Simulation summary

Compound & Space group & System & Theory & Remark & Result & experimental value \\
\hline
IrNi$_3$Si$_4$ & No. 26 & - & GGA-PBEsol & - & density of states N(E) averaged over approximately E$_F$ ± 0.4 eV 0.302 states/eV per atom & - \\
As3Sb & Pm & -1.6% uniaxial strain along [001] & PBEsol+D3(BJ) & - & strain energy per atom 2.960 meV/atom; longitudinal stress in uniaxial tension (+) or compression (−) -2.771 GPa & - \\
Mg$_2$CdZn$_2$O$_5$ & No. 160 & under uniaxial strain of -1% in the [11$\bar{2}$0] direction & DFT-LDA & - & harmonic mean of the directional hole effective masses 0.904 m₀ & - \\
Hf$_2$Ta$_3$NbC$_6$ & No. 6 & -3% isotropic strain within the (001) plane & r2SCAN meta-GGA & - & volume per atom 11.1 Å^3/atom & - \\
MgBi & No. 187 & under biaxial strain of +2% in the (0001) plane, other dimensions fixed & PET-OMAD-S (machine-learned potential) & - & lowest zone-centre optic mode frequency (negative when imaginary) 115.7 1/cm & - \\
Ti$_2$IrNiSi$_2$ & No. 31 & -1.5% isotropic strain within the (100) plane & CHGNet 0.3.0 (machine-learned potential) & - & volume per atom 14.0 Å^3/atom & - \\
Na$_4$CdTl$_3$ & No. 115 & -3% isotropic strain within the (100) plane & r2SCAN+D3(BJ) & - & density of states N(E) averaged over approximately E$_F$ ± 0.2 eV 0.243 states/eV per atom & - \\
YSc$_2$N$_3$ & No. 164 & +2% [0001] uniaxial strain, lateral dimensions fixed & GGA-PBE & - & strain energy per atom 5.619 meV/atom; longitudinal stress in uniaxial tension (+) or compression (−) 7.395 GPa & - \\
Zn$_5$S$_3$Se$_2$ & No. 119 & - & GGA-PBEsol & - & CBM effective mass 0.13 m₀ & - \\
gray elemental selenium & - & - & PBE+D3(BJ) & doubtful: it relaxed to a cell whose proportions differ from the given one's by over 8% & volume per atom 24.4 Å^3/atom & volume 27.10 Å³/atom (diffraction) \\
pyrochlore cadmium pyrotantalate & - & -3% isotropic strain within the (001) plane & CHGNet 0.3.0 (machine-learned potential) & - & volume per atom 12.8 Å^3/atom & unstrained Cd2Ta2O7 (Fd-3m): volume 12.71 Å³/atom (diffraction) \\
barium ferroniobate & No. 123 & under uniaxial strain of +3.6% in the [001] direction & GGA-PBEsol & not the ground state & volume per atom 13.3 Å^3/atom & - \\